Calculated properties

We ran r²SCAN on Bi7CoGa16S32 (I4, no. 79) and found that its average volume per atom is 24 Å³ per atom.
We ran r²SCAN on Zr9SnO20 (C2/m, no. 12) and found that its average volume per atom is 13 Å³ per atom.
We ran r²SCAN on LaPdCuGa2 (P4/nmm, no. 129) and found that its average volume per atom is 19 Å³ per atom.
When Li4Ni3Fe3Sn2O16 (Cm, no. 8) is calculated with r2SCAN+U, the average volume per atom is 10 Å³ per atom.
We ran r2SCAN+rVV10 on La2ZnAs4 (I-4m2, no. 119) and found that its average volume per atom is 24 Å³ per atom.
When ScS (P63/mmc, no. 194) (treated as non-magnetic) is calculated with r²SCAN, the average volume per atom is 18 Å³ per atom. Experimentally, ScS (Fm-3m) has a volume of 17.23 Å³/atom (diffraction).
We ran r²SCAN on TiFeSb (F-43m) and found that its average volume per atom is 18 Å³ per atom.
We ran r2SCAN+rVV10 on orthorhombic perovskite NdLuO3 and found that its average volume per atom is 14 Å³ per atom.
We ran HSE06 on KVMoO6 (Pnma) and found that its average volume per atom is 15 Å³ per atom.
We ran r2SCAN+rVV10 on WGa31Sb8As24 (R3m, no. 160) and found that its average volume per atom is 24 Å³ per atom.
We ran r2SCAN+rVV10 on Y5SnS4 (I4/m) and found that its average volume per atom is 23 Å³ per atom.
We ran HSE06 on LiAg3Ta12O32 (P222, no. 16) and found that its average volume per atom is 11 Å³ per atom.
We ran HSE06 on Mg2NbN3 (C2/c, no. 15) and found that its average volume per atom is 10 Å³ per atom.
When In3GaP4 (P-43m, no. 215) is calculated with r²SCAN, the average volume per atom is 24 Å³ per atom.
When LiEuCu2Ge2 (P-3m1, no. 164) is calculated with r²SCAN, the average volume per atom is 17 Å³ per atom.
When Mg3TeO6 (P21/c, no. 14) is calculated with r²SCAN, the average volume per atom is 10 Å³ per atom.